Task: estimate the SevenNet-0 (machine-learned potential) result for hexagonal Al1 Be1 (P-6m2, No. 187) (at 2 GPa).
Answer: V/N 12.5 Å^3/atom

Task: estimate the LDA result for trigonal Cu2 O4 Sn1 Zn1 (P-3m1, No. 164) (at 2 GPa).
Answer: a-axis lattice constant 3.181 Å, unit cell dimension c 11.34 Å, D_calc 6.270 g/cm³, average nearest-neighbor distance ⟨d_NN⟩ 1.860 Å, distance from tin to the closest atom in its first coordination shell 2.147 Å and first-shell Sn bond distance (max.) 2.147 Å

Task: estimate the PBE result for rhombohedral Co1 Cu1 (R-3m, No. 166).
Answer: density of states within about 0.2 eV of the Fermi energy 0.921 states/eV per atom, Fermi velocity averaged over the Fermi surface 3.574 10⁵ m/s, spin polarization near the Fermi level -62.98 % and maximum site-projected spin moment 1.602 μ_B

Task: estimate the PBEsol result for InGa5N6 (Cm) (+3% uniaxial strain along [001]).
Answer: V/N 12.2 Å^3/atom

Q: What does PBEsol give for Hg2In (I4/mmm)?
A: The E_form is -0.03 eV per atom.

Task: estimate the PBE result for monoclinic O4 Ti1 W1 (Pc, No. 7).
Answer: D_calc 7.952 g/cm³, average nearest-neighbor distance ⟨d_NN⟩ 2.014 Å, a-axis lattice constant 4.956 Å, length of lattice vector b 4.911 Å, unit cell dimension c 5.200 Å and conventional unit cell angle β 102.6 °

Q: What does GFN1-xTB (tight binding) give for trigonal Al1 As2 Ga1 (P3m1, No. 156) (remark: without LO-TO splitting)?
A: The highest Γ-point phonon frequency is 321 cm-1.

Task: estimate the SevenNet-l3i5+D3(BJ) (machine-learned potential) result for monoclinic Hf1 I8 Ti1 (P2, No. 3).
Answer: B_0 13 GPa

Q: What does SCAN give for SnSi3Ge4 (P3m1)?
A: The V/N is 23.0 Å^3/atom.

Q: What does r²SCAN give for TaVN2 (Imm2) (on the lattice of TaNbN2)?
A: The density of states within about 0.2 eV of the Fermi energy is 0.072 states/eV per atom.

Task: estimate the r²SCAN result for tetragonal Hf2 O8 Si1 Sn1 (I-4m2, No. 119) (+2% biaxial strain in the (100) plane) (remark: doubtful).
Answer: direction-averaged hole mass m_h (harmonic mean) 1.661 mₑ

Q: What does r²SCAN give for tetragonal Al1 Ba2 O6 Ta1 (P4/mmm, No. 123) (+1.8% shear strain between [100] and [001]) (remark: doubtful)?
A: The electron effective mass is 0.44 mₑ.

Q: What does PET-MAD-S 1.6 (machine-learned potential) give for HgZnSeTe (R3m)?
A: The E_form is -0.46 eV per atom.

Q: What does PBE give for rhombohedral Al3 As5 Ga2 (R3m, No. 160) (-4.5% biaxial strain in the (10-10) plane, other dimensions held)?
A: The calculated VBM–CBM gap is 0.97 eV.

Task: estimate the r²SCAN result for tetragonal O3 W1 (P-421m, No. 113).
Answer: V/N 14.0 Å^3/atom
Experiment gives O3 W1 (P21/c) a volume of 13.24 Å³/atom (diffraction).

Task: estimate the PBEsol result for tetragonal Ba1 O1 Se1 Sr1 (P4/mmm, No. 123) (at 2 GPa).
Answer: V/N 25.7 Å^3/atom

Task: estimate the GW (G₀W₀@PBE) result for tetragonal BaTiO3 (P4mm) (+1% biaxial strain in the (001) plane).
Answer: calculated direct gap E_g,dir 3.501 eV
When unstrained BaTiO3 (tetragonal, P4mm) is measured, the smallest direct gap is 3.05 eV (single crystal, 298 K, from k^2 extrapolation, optical absorption edge).

Task: estimate the PBEsol result for hexagonal N1 V1 Zr2 (P63/mmc, No. 194).
Answer: V/N 15.5 Å^3/atom

Q: What does PBEsol give for rhombohedral Al1 Ga2 In1 O6 (R3, No. 146)?
A: The calculated direct gap E_g,dir is 2.704 eV.

Q: What does PBEsol give for cubic Mn2 S7 Y2 (Fd-3m, No. 227)?
A: The E_form is -1.20 eV per atom.

Q: What does HSE06 give for WS2 (Pa-3)?
A: The calculated VBM–CBM gap is 0.00 eV.
When WS2 (layer-type, P63/mmc) is measured, the band gap is 1.35 eV.

Task: estimate the PBE result for rhombohedral Al3 In2 Sb5 (R3m, No. 160).
Answer: V/N 32.9 Å^3/atom

Task: estimate the LDA result for rhombohedral Cd1 Hg1 S6 Zr2 (R32, No. 155) (-1.6% biaxial strain in the (0001) plane) (remark: doubtful).
Answer: direction-averaged hole mass m_h (harmonic mean) 0.600 mₑ

Task: estimate the MACE-MPA-0+D3(BJ) (machine-learned potential) result for PbAl2HfO6 (R32).
Answer: V/N 10.6 Å^3/atom

Task: estimate the PW91 result for Li2TaNbO6 (R-3) (+2% uniaxial strain along [1-100]).
Answer: V/N 11.0 Å^3/atom

Q: What does PBEsol give for orthorhombic Si6 Ta2 Ti1 (C222, No. 21) (-0.8% uniaxial strain along [100])?
A: The a-axis lattice constant is 4.690 Å, the length of lattice vector b is 8.230 Å, the unit cell dimension c is 6.559 Å, the D_calc is 7.585 g/cm³, the average nearest-neighbor distance ⟨d_NN⟩ is 2.553 Å and the distance from tantalum to the closest atom in its first coordination shell is 2.603 Å.

Q: What does PBEsol give for half-Heusler TiPtGe (F-43m, No. 216) (+0.8% biaxial strain in the (001) plane)?
A: The V/N is 17.4 Å^3/atom.

Q: What does SevenNet-l3i5 (machine-learned potential) give for trigonal N2 Ta1 Ti1 (P3m1, No. 156)?
A: The elastic tensor component C44 is 38.08 GPa, the polycrystalline Poisson's ratio ν (Hill average) is 0.422, the longitudinal wave speed c_L in a polycrystal is 5.617 km/s, the v_t (polycrystal) is 2.059 km/s and the Θ_D (elastic) is 298.5 K.

Q: What does PBEsol give for a sheet of Sn2PtS4Se2 (+1.6% biaxial strain in its plane)?
A: The E(ε) − E(0) is 5.420 meV atom⁻¹ and the mean in-plane 2D stress (positive = tensile) is 1.401 N/m.

Q: What does PBE give for tetragonal Ca1 Hf2 O6 Sr1 (P4/mmm, No. 123)?
A: The V/N is 14.0 Å^3/atom.

Task: estimate the PBE+D3(BJ) result for rhombohedral F2 Mg1 (R-3m, No. 166).
Answer: B_0 48 GPa
When F2 Mg1 (P42/mnm) is measured, the bulk modulus is 102 GPa (298 K).

Task: estimate the SCAN result for tetragonal Ba3 O9 Ti2 Zr1 (P4mm, No. 99) (+2% biaxial strain in the (001) plane).
Answer: V/N 13.8 Å^3/atom